Ziman's formula (on r2SCAN's electron-phonon coupling, with PBEsol's spin-orbit correction) predicts that cubic Ir7 Sc4 Si6 [#229] has a temperature coefficient of the phonon-limited resistivity at 300 K of 0.383 % per K.
r2SCAN+U gives tetragonal Ge2 O6 Ti1 [#136] a net spin moment of 0.00 μB per atom.
HSE06 hybrid DFT predicts that monoclinic silver carbonate has a volume of 13.7 Å3/atom. In experiments on it, the volume is 12.57 Å³/atom (diffraction).
HSE06 hybrid DFT predicts that monoclinic aluminum niobate [#12] has a lattice thermal conductivity along the a axis at 300 K from the Boltzmann transport equation with HSE06 of 15.08 W/(m·K), a lattice contribution to the thermal conductivity along b at 300 K (Boltzmann transport, HSE06 hybrid functional) of 21.73 W/(m·K), a phonon thermal conductivity along c at 300 K from Boltzmann transport calculations with the HSE06 hybrid functional of 15.26 W/(m·K), a cutoff MFP giving half of the total lattice thermal conductivity at 300 K by the BTE with the HSE06 hybrid functional of 75.2 nm, an average isotopically pure lattice thermal conductivity at 300 K (BTE, HSE06) of 17.40 W/(m·K) and a four-phonon scattering rate normalized to the total rate for heat-carrying phonons at 300 K (BTE at the HSE06 level) of 3.1 %. In the lab, it shows a thermal conductivity of 2 W/(m K) (polycrystal, 90.6% dense, 298 K, laser flash with DSC heat capacity).